* AuHO₂ in #31, freestanding sheet, N = 5 layers: r2SCAN+rVV10 (remark: doubtful) ionization potential 6.65 eV
* WMo2S3Se3 in Cm, sheet, 2 layers: rev-vdW-DF2 (remark: doubtful) ionization potential 4.60 eV
* ScTlSe₂(112̄0) in #166, slab thickness = 5.9 Å: PBEsol ionization potential 4.44 eV
* Sb₂Se₃ in #62, freestanding sheet, 1-layer: PBE0@PBE ionization potential 5.83 eV; vs observed: Sb2Se3 (orthorhombic, Pbnm setting, Pnma): ionisation energy = 5.13 eV ((100) face, XPS valence band edge and secondary electron cut-off)
* WSeTe in P63mc, sheet, 1 layer: HSE06@PBE (remark: doubtful) ionization potential 5.45 eV
* Al₂GaAs₃(010) in #44, slab thickness = 12.2 Å: HSE06@PBE ionization potential 5.55 eV
* InN(101̄0), slab thickness = 9.2 Å: PBEsol ionization potential 5.18 eV
* ordered AlP₀.₅As₀.₅(112̄0) in #156, slab thickness = 15.7 Å: PBE ionization potential 5.39 eV
* ZrPtS₂Se₂, freestanding sheet: r2SCAN (remark: doubtful) ionization potential 6.14 eV
* 3R-MoSSe in R3m, sheet, 3 layers: HSE06 (remark: doubtful) ionization potential 4.33 eV
* ordered Mg₀.₅Hg₀.₅S₀.₇₅Se₀.₂₅(112̄0) in #160, slab thickness = 4.2 Å: PBE+D3(BJ) ionization potential 6.12 eV
* ordered CdS₀.₅Se₀.₂₅Te₀.₂₅(010) in #8, slab thickness = 8.6 Å: HSE06@PBE ionization potential 6.22 eV